{"formula": "Hf4As8O27", "sg": "P1, No. 1", "xc": "derived from HSE06, and from the study of self-trapping (r2SCAN, with the carrier's self-interaction removed), with any spin-orbit correction", "theoretical band gap, with any spin-orbit shift, less the depth of the self-trapped electron's level [eV]": 1.85}
{"formula": "trivanadium heptoxide", "sg": "P4/nmm, No. 129", "xc": "DFT-r2SCAN", "remark": "the magnetic order is undecided", "largest atomic moment [μB]": 0.51, "magnetisation [T]": 0.00, "size of the spin polarisation at Fermi level [%]": 0.00, "lead of parallel spins over the best other order [meV per magnetic atom]": -1}
{"formula": "Zr2Se", "sg": "Pnnm, No. 58", "xc": "DFT-r2SCAN", "volume [Å³/atom]": 20.3, "expt.": "volume 19.98 Å³/atom (diffraction)"}
{"formula": "SrCa2AlO4F", "sg": "I4/mcm, No. 140", "xc": "DFT-r2SCAN", "formation energy [eV/atom]": -3.43}
{"formula": "Nb6SiSb", "sg": "Pm-3, No. 200", "xc": "DFT-r2SCAN", "volume [Å³/atom]": 17.6}
{"formula": "TlMg7RhSn15O40", "sg": "Pm, No. 6", "xc": "DFT-HSE06", "formation energy [eV/atom]": -1.80}
{"formula": "MoOsC", "sg": "Pnnm, No. 58", "case": "face: (1 0 0)", "xc": "a learned potential, on slabs that it relaxed and DFT didn't", "mean surface energy of the equilibrium shape, from slabs that a learned potential relaxed and DFT didn't [J/m²]": 3.95, "share of the equilibrium shape on its main form of face, from slabs that a learned potential relaxed and DFT didn't [%]": 21, "flatness of the equilibrium shape, from slabs that a learned potential relaxed and DFT didn't": 1.01, "elongation of the equilibrium shape, from slabs that a learned potential relaxed and DFT didn't": 1.04, "sphericity of the equilibrium shape, from slabs that a learned potential relaxed and DFT didn't": 0.97, "share of the equilibrium shape on {100}, from slabs that a learned potential relaxed and DFT didn't [%]": 10}
{"formula": "Mn3In3SnSbO12", "sg": "R3, No. 146", "case": "elements: metals", "xc": "r2SCAN+U", "energy of the cheapest swap of two unlike atoms [eV]": 0.08}
{"formula": "lutetium hafnate", "sg": "Ama2, No. 40", "xc": "DFT-HSE06", "remark": "without LO-TO splitting", "highest zone-center phonon frequency [cm-1]": 832}
{"formula": "Mg4MnTaN6", "sg": "C2, No. 5", "xc": "DFT-r2SCAN", "net magnetic moment [μB/atom]": 0.18}
{"formula": "Cs2Pt3Ge4", "sg": "I4/mmm", "xc": "r2SCAN+rVV10", "density [g/cm³]": 8.78, "cohesive energy [eV/atom]": 4.36, "states at Fermi level [per eV per atom]": 0.465}
{"formula": "Cs4Na2Gd2H3F9", "sg": "Pm-3m", "xc": "an estimate of Ce³⁺'s light (r2SCAN+U ΔSCF and a learned potential's force constants, scaled to measurement)", "estimated energy of Ce³⁺'s 5d-4f emission [eV]": 1.96}
{"formula": "Pd15CuBeBi7", "sg": "P1, No. 1", "xc": "DFT-r2SCAN", "formation energy [eV/atom]": -0.21}
{"formula": "SnGe8", "sg": "P-3, No. 147", "case": "(10-10)-oriented surface", "xc": "r2SCAN+rVV10", "work function [eV]": 4.75}
{"formula": "Ba2LaC10O3", "sg": "P2_1/c, No. 14", "xc": "DFT-r2SCAN", "density [g/cm³]": 4.22, "energy above competing phases [meV/atom]": 5, "cohesive energy [eV/atom]": 6.91, "states at Fermi level [per eV per atom]": 0.17}
{"formula": "PtGeSbS4Cl3", "sg": "P-1", "xc": "DFT-HSE06", "theoretical least direct gap [eV]": 2.37}
{"formula": "Be7AlAsTe7", "sg": "Pmm2", "xc": "r2SCAN+rVV10", "density [g/cm³]": 4.89, "energy above competing phases [meV/atom]": 13, "cohesive energy [eV/atom]": 3.69}
{"formula": "Ba2Bi2O5", "sg": "P2_1/c, No. 14", "xc": "DFT-r2SCAN", "formation energy [eV/atom]": -2.09}
{"formula": "CoAl3", "sg": "Pnma, No. 62", "case": "(100)-oriented surface, spin polarisation off", "xc": "DFT-r2SCAN", "surface energy [J/m2]": 1.71}
{"formula": "CdZnS2", "sg": "P2/m", "xc": "r2SCAN+rVV10", "volume [Å³/atom]": 22.6}
{"formula": "V3W2Re2Os2Al", "sg": "I4/mmm, No. 139", "xc": "DFT-r2SCAN", "density [g/cm³]": 15.24, "energy above competing phases [meV/atom]": 91, "cohesive energy [eV/atom]": 6.80, "states at Fermi level [per eV per atom]": 0.35}
{"formula": "LaMnTi2O6", "sg": "P4_2/nmc, No. 137", "case": "neutral oxygen vacancy", "xc": "DFT-r2SCAN", "change of the net moment by a vacancy [μB]": 0.09}
{"formula": "Ni6PdSi", "sg": "P4/mmm, No. 123", "case": "(112)-oriented surface", "xc": "DFT-r2SCAN", "surface energy [J/m2]": 1.87}
{"formula": "LiCuO2", "sg": "P2_1/c, No. 14", "xc": "r2SCAN+U", "formation energy [eV/atom]": -1.23}
{"formula": "scandium(III) sulfide", "sg": "P2_1/m, No. 11", "xc": "r2SCAN+rVV10", "density [g/cm³]": 2.94, "cohesive energy [eV/atom]": 5.69, "expt.": "Sc2S3 (Fddd): density 2.897 g/cm³ (directly measured density), cohesive energy 5.71 eV per atom (heats of formation)"}
{"formula": "NiHfTiO5", "sg": "Pnma", "xc": "r2SCAN+U", "largest atomic moment [μB]": 1.67, "magnetisation [T]": 0.00, "lead of parallel spins over the best other order [meV per magnetic atom]": -2}
{"formula": "AgV2O6", "sg": "P-1, No. 2", "xc": "r2SCAN+U", "theoretical band gap [eV]": 0.36}
{"formula": "EuGe15SiTe31", "sg": "P1", "xc": "r2SCAN+rVV10", "Young's modulus [GPa]": 25}
{"formula": "CaHfN2", "sg": "R-3m, No. 166", "xc": "DFT-r2SCAN", "formation energy [eV/atom]": -1.82}
{"formula": "HfGe2N4", "sg": "P4_122, No. 91", "case": "(100)-oriented surface", "xc": "DFT-r2SCAN", "surface energy [J/m2]": 1.60}
{"formula": "cadmium peroxide", "sg": "Pnnm, No. 58", "xc": "r2SCAN+rVV10", "net magnetic moment [μB/atom]": 0.00}
{"formula": "Ce2ThCmO8", "sg": "P4/mmm, No. 123", "xc": "DFT-r2SCAN", "shear modulus [GPa]": 77, "Young's modulus [GPa]": 202}